Calculations on iodine incorporated on the selenium sublattice in rhombohedral ordered PbSe₀.₅Te₀.₅ [R3̄m] (on 1 of 7 sublattice sites) with PBE yield a calculated widest gap near the Fermi level of 0.696 eV and a calculated gap between filled and empty levels of 0.000 eV. In the lab, undoped PbSe0.5Te0.5 (alloy, Fm-3m) shows a band gap of 0.3 eV (300 K, optical gap). With r2SCAN, we obtain for orthorhombic ZnGeAsP [I2₁2₁2₁] a density of 4.784 g/cm³, a mean distance to the nearest neighbour of 2.375 Å, a lattice constant a of 5.535 Å, a lattice constant b of 5.574 Å, a lattice constant c of 10.98 Å and a mean distance from As to its 4 nearest neighbours of 2.431 Å. Calculations on the (111) face of fcc Ni (12.2 Å slab) with WC (remark: doubtful: it includes the strain energy of another functional's geometry) yield a surface energy of 2.27 J/m2. When Ni (fcc, Fm-3m) is measured, the mean surface energy is 2.27 J/m² (best value, extrapolated to 0 K). Calculations on a neutral nitrogen self-interstitial in tetragonal ordered Sc₀.₇₅In₀.₂₅N [I4/mmm] (32-site supercell) with LDA yield a net spin moment of the cell of 0.977 μB and a largest spin moment on one atom of 0.324 μB.